Simulation summary

Measurements on SiO2 (P42/mnm) at ambient pressure find a volume of 7.77 Å³/atom (300 K, diffraction). With PBEsol, we obtain for stishovite (SiO2) (P42/mnm) (at 2.5 GPa) a cell volume per atom of 7.8 Å3/atom.
With PBE, we obtain for Fe7Co (Im-3m) a cell volume per atom of 11.6 Å3/atom.
Measurements on Si (Fd-3m) find a volume of 20.02 Å³/atom (298 K, diffraction). With Tersoff (force field), we obtain for diamond cubic Si (Fd-3m) a cell volume per atom of 20.0 Å3/atom.
Calculations on tetragonal InHgO (No. 123) with SevenNet-l3i5 (machine-learned potential) (remark: doubtful: it relaxed to a cell whose proportions differ from the given one's by over 8%) yield a cell volume per atom of 18.9 Å3/atom.